{"compound": "perite (PbBiO2Cl)", "method": "HSE", "theoretical direct gap E_g^dir [eV]": 3.17, "experiment": "optical gap = 2.45 eV (at an unstated temperature, by diffuse reflectance, on a powder)"}
{"compound": "geikielite (MgTiO3)", "space_group": "R-3", "system": "on the r2SCAN structure", "method": "an optimally tuned hybrid", "theoretical direct gap E_g^dir [eV]": 6.00, "experiment": "band gap = 3.7 eV (geikielite)"}
{"compound": "Cs3Sb2I9", "space_group": "P-3m1", "method": "HSE06, corrected for spin-orbit coupling", "theoretical direct gap E_g^dir [eV]": 1.87}
{"compound": "Rb5Li6B11O22", "space_group": "C2", "method": "revPBE", "theoretical direct gap E_g^dir [eV]": 4.54}
{"compound": "TlTaS3", "space_group": "Pnma, #62", "method": "r2SCAN0", "theoretical direct gap E_g^dir [eV]": 2.03, "experiment": "band gap = 0.78 eV (chain structure of edge-sharing double octahedra, powder, optical measurement)"}
{"compound": "ZrSeS", "space_group": "P3m1, #156", "system": "lattice parameters and atomic positions from r2SCAN+rVV10", "method": "r2SCANh", "theoretical direct gap E_g^dir [eV]": 2.09}
{"compound": "CuFeSe2", "space_group": "P-42m, #111", "method": "HSE", "theoretical direct gap E_g^dir [eV]": 1.58}
{"compound": "HgIn2S4 thiospinel", "system": "at the r2SCAN geometry", "method": "DD-r2SCANH with spin-orbit coupling", "theoretical direct gap E_g^dir [eV]": 1.88, "experiment": "smallest direct gap = 1.75 eV (optical reflection)"}
{"compound": "Tm2S3", "space_group": "Ia-3, #206", "method": "r2SCANh", "remark": "4f levels left out", "theoretical direct gap E_g^dir [eV]": 3.22}
{"compound": "HgF2", "space_group": "Fm-3m, #225", "method": "LAK", "theoretical direct gap E_g^dir [eV]": 1.60}
{"compound": "chalcostibite CuSbS2", "space_group": "Pnma, #62", "system": "lattice parameters and atomic positions from r2SCAN+rVV10", "method": "an optimally tuned hybrid with spin-orbit coupling", "theoretical direct gap E_g^dir [eV]": 1.59, "experiment": "smallest direct gap = 1.6 eV (300 K, optical absorption)"}
{"compound": "barite-type BaCrO4", "system": "at the r2SCAN geometry", "method": "r2SCAN0", "theoretical direct gap E_g^dir [eV]": 5.41, "experiment": "band gap = 2.63 eV (powder, UV-visible diffuse reflectance)"}
{"compound": "Pb2Nb2O3(SeO3)4", "space_group": "C2/c", "method": "BEEF-vdW", "theoretical direct gap E_g^dir [eV]": 2.95}
{"compound": "Li2PbGeS4", "space_group": "I-42m", "system": "on the r2SCAN structure", "method": "mBJ", "theoretical direct gap E_g^dir [eV]": 3.05}
{"compound": "α-SrSiO3", "space_group": "C2/c, #15", "method": "r2SCAN0", "theoretical direct gap E_g^dir [eV]": 7.61}
{"compound": "Cs2CdGe3S8", "space_group": "P212121, #19", "method": "vdW-DF2", "theoretical direct gap E_g^dir [eV]": 1.76, "experiment": "band gap = 3.38 eV (orthorhombic)"}
{"compound": "wurtzite BeO", "space_group": "P63mc", "system": "on the r2SCAN structure", "method": "LC-ωPBE", "theoretical direct gap E_g^dir [eV]": 15.32, "experiment": "band gap = 10.6 eV"}
{"compound": "TlBiS2", "space_group": "R-3m, #166", "system": "lattice parameters and atomic positions from r2SCAN+rVV10", "method": "B3LYP", "theoretical direct gap E_g^dir [eV]": 1.30, "experiment": "band gap = 0.4 eV"}
{"compound": "ZrSnS3", "space_group": "Pnma, #62", "method": "vdW-DF3-opt2", "theoretical direct gap E_g^dir [eV]": 0.87, "experiment": "band gap = 1.21 eV (powder, optical measurement)"}
{"compound": "zinc-blende AlSb", "system": "lattice parameters and atomic positions from r2SCAN+rVV10", "method": "LC-ωPBE", "theoretical direct gap E_g^dir [eV]": 6.74, "experiment": "smallest direct gap = 2.3 eV (300 K)"}
{"compound": "Ba2SmInSe5", "space_group": "Cmc21, #36", "system": "lattice parameters and atomic positions from r2SCAN+rVV10", "method": "CAM-B3LYP", "remark": "4f levels left out", "theoretical direct gap E_g^dir [eV]": 4.48}
{"compound": "celestine (SrSO4)", "method": "PBE0", "theoretical direct gap E_g^dir [eV]": 8.88}
{"compound": "danburite (CaSi2B2O8)", "method": "r2SCAN+D3", "theoretical direct gap E_g^dir [eV]": 6.54}
{"compound": "CsIO3", "space_group": "R3m", "system": "on the r2SCAN structure", "method": "HSE06 with spin-orbit coupling", "theoretical direct gap E_g^dir [eV]": 4.10, "experiment": "band gap = 4.2 eV (powder)"}
{"compound": "ZnSb2O6", "space_group": "P42/mnm, #136", "method": "r2SCANh", "theoretical direct gap E_g^dir [eV]": 2.71, "experiment": "optical gap = 3.38 eV (the weak onset of a forbidden direct transition, at an unstated temperature, from a Tauc plot, on a single crystal)"}
{"compound": "ZnAs2", "space_group": "P21/c", "method": "r2SCANh", "theoretical direct gap E_g^dir [eV]": 0.97, "experiment": "band gap = 0.92 eV"}
{"compound": "Pb4V2O4(Se2O5)(SeO3)4", "space_group": "Fdd2, #43", "method": "B3LYP", "theoretical direct gap E_g^dir [eV]": 4.09}
{"compound": "WCl4", "space_group": "C2/m, #12", "method": "vdW-DF3-opt2", "theoretical direct gap E_g^dir [eV]": 0.21}
{"compound": "MgAl2O4 spinel", "space_group": "Fd-3m, #227", "system": "at the r2SCAN geometry", "method": "PBE0", "theoretical direct gap E_g^dir [eV]": 7.93}
{"compound": "CsCl-type TlI", "method": "B3LYP", "theoretical direct gap E_g^dir [eV]": 3.32, "experiment": "TlI (Cmcm): band gap = 2.79 eV"}
{"compound": "CsInTe2", "space_group": "C2/c", "method": "LDA", "remark": "it relaxed far from the starting structure", "theoretical direct gap E_g^dir [eV]": 1.40}
{"compound": "RbSc(SeO3)2", "space_group": "P63mc, #186", "method": "HSEsol", "theoretical direct gap E_g^dir [eV]": 6.01, "experiment": "optical gap = 4.9 eV (298 K, UV-vis diffuse reflectance)"}